First-principles data

triclinic Be3MgP2N6 [P1] by LDA => orientationally averaged effective hole mass (harmonic average) 2.490 m0, enthalpy of mixing ΔH_mix from the Cmc21 end members Mg2PN3 and Be2PN3 37.28 meV atom⁻¹
anticotunnite Li2O, ε_biax = +2.4% in the (001) plane by vdW-DF3-opt1 => energy relative to the unstrained structure 4.695 meV atom⁻¹, direction-averaged in-plane stress σ_ip (positive for tension) 3.999 GPa
trigonal IrCuK2H6 [P-3m1] by GGA-PBEsol => volume 13.6 Å3/atom
orthorhombic Na2CsSbSe2S2 [Fmm2] by SOGGA11 => orientationally averaged effective hole mass (harmonic average) 2.246 m0
monoclinic BiSI [C2/m] by r²SCAN+D3(BJ) (remark: without LO-TO splitting) => highest Γ-point phonon frequency 286 1/cm; vs experiment: BiSI (orthorhombic paraelectric, Pnma): highest zone-centre phonon 285 cm⁻¹ (film, Raman)
cubic GaCu2Zr [Fm-3m], -2.25% [111] uniaxial strain, lateral dimensions fixed by GGA-PBEsol (remark: without LO-TO splitting) => highest Γ-point phonon frequency 227 1/cm
rhombohedral Ca2BaSeO6 [R-3], +2% (0001) biaxial strain, out-of-plane dimension fixed by r²SCAN => average nearest-neighbor distance ⟨d_NN⟩ 2.028 Å, minimum first-shell coordination distance d_min of Se 1.832 Å, maximum first-shell Se–neighbour separation r_max 1.832 Å
2H-BaNiO3 [P63/mmc], +1.5% biaxial strain in the (10-10) plane, other dimensions held by GGA-PBEsol (remark: doubtful) => average ε_∞ 6.265, mean long-wavelength refractive index 2.503
hexagonal Nb6CN5 [P-6m2] by PET-OMat-S (machine-learned potential) => elastic stiffness c44 178.9 GPa, VRH Poisson's ratio 0.234, longitudinal sound velocity v_l (polycrystalline) 8.483 km/s, polycrystalline transverse sound velocity 4.997 km/s, Debye temperature (elastic) 736.5 K
RbAgS [P63/mmc] by GGA-PBEsol => volume 26.1 Å3/atom
Cu3NiAl8 [Pm-3m], on the lattice of NiPt3Al8 by GGA-PBEsol (remark: without LO-TO splitting) => highest Γ-point phonon frequency 294 1/cm
orthorhombic Cd3ZnSe2Te2 [Amm2] by GGA-PBEsol => ΔE_f -0.46 eV/atom
tetragonal Ag2BeI4 [I-42m] by GFN1-xTB (tight binding) => volume 35.3 Å3/atom
trigonal Al2AgCuO4 [P-3m1], superlattice with a 2 + 2 repeat by GGA-PBEsol => computed VBM–CBM gap 1.07 eV
tetragonal Ni2RhSc [P4/mmm] by PBEsol+DMFT => largest persistent d-electron local moment in the paramagnet 0.219 μ_B, maximum equal-time d-shell moment 1.163 μ_B, m*/m_band 1.682
monoclinic In3P2Sb [Cm] by r²SCAN => ρ 5.093 g cm⁻³, average nearest-neighbor distance ⟨d_NN⟩ 2.602 Å, length of lattice vector a 18.86 Å, lattice constant b 4.327 Å, c-axis length 8.681 Å, β (conventional cell) 103.4 °
monoclinic Ba2SiSe5 [Cm] by r²SCAN => orientationally averaged effective hole mass (harmonic average) 0.829 m0, polycrystalline shear modulus in the Voigt-Reuss-Hill approximation 9.47 GPa, isotropic Young's modulus in the Voigt–Reuss–Hill (VRH) scheme 25.61 GPa, VRH Poisson's ratio 0.352, longitudinal sound velocity v_l (polycrystalline) 2.984 km/s
Ca4Nb2O9 [P63/m] by GGA-PBEsol => effective mass of electrons 1.85 m0
tetragonal SnCdAg [I4mm] by GGA-PBEsol => frequency of the lowest Γ-point optical mode (negative values denote imaginary frequencies) 40.07 1/cm
alpha-SnTe by GGA-PBEsol => maximum zone-centre phonon frequency ω_max of the modelled cell 84.55 1/cm
rhombohedral Ni3C [R-3c], +2% [11-20] uniaxial strain by BEEF-vdW => near-Fermi-level density of states (DOS, window half-width ≈ 0.2 eV) 0.654 states/eV per atom, energy relative to the unstrained structure 1.711 meV atom⁻¹, stress along the uniaxial loading direction (positive for tension) 2.776 GPa
triclinic V5NbHf2S12 [P1], ε_biax = +3.6% in the (001) plane by LDA => computed lowest direct bandgap 0.402 eV
monoclinic Mg3Te2S [Cc], at a pressure of 1 GPa by vdW-DF3-opt2 => computed VBM–CBM gap 2.32 eV
triclinic Zn4Si3GeN8 [P1], at a pressure of 6 GPa by PBE0 => computed lowest direct bandgap 5.568 eV